formula	space group	case	functional	volume [Å³ per atom]	lab value
MnSbS2Cl	Pnma, no. 62	-	r2SCAN+rVV10	22.9	-
BaSrSnO4	C2/m, no. 12	-	DFT-r2SCAN	15.7	-
Ba2SrSb2	P3m1, no. 156	-	DFT-r2SCAN	43.0	-
YNiSi2	Cmcm, no. 63	-	DFT-PBE	16.4	-
SrLuNi3Si5	Ima2, no. 46	-	DFT-PBE	15.6	-
Cs2PbF6	P-3m1, no. 164	-	r2SCAN+rVV10	19.1	-
orthorhombic perovskite LaVO3	-	-	DFT-PBE	12.1	volume 12.08 Å³/atom (diffraction)
YTiSi	P4/nmm, no. 129	-	DFT-PBE	20.6	-
CeReFeB6	Imm2, no. 44	-	DFT-r2SCAN	9.5	-
BaLa2PdO5	P4/mbm, no. 127	-	DFT-PBE	15.9	-
ScTe	P63/mmc, no. 194	nonmagnetic calculation	DFT-r2SCAN	25.4	ScTe (P63/mmc): volume 24.71 Å³/atom (293 K, diffraction)
Gd2Bi4O9	P42/mcm	-	DFT-r2SCAN	16.9	-
CeCoGa	C2/m, no. 12	-	DFT-r2SCAN	18.1	-
LiCrVCl6	Fdd2, no. 43	-	DFT-PBE	22.5	-
V3CN	C2/m, no. 12	-	DFT-r2SCAN	9.9	-
HfNbMo	P4122, no. 91	-	DFT-PBE	19.0	-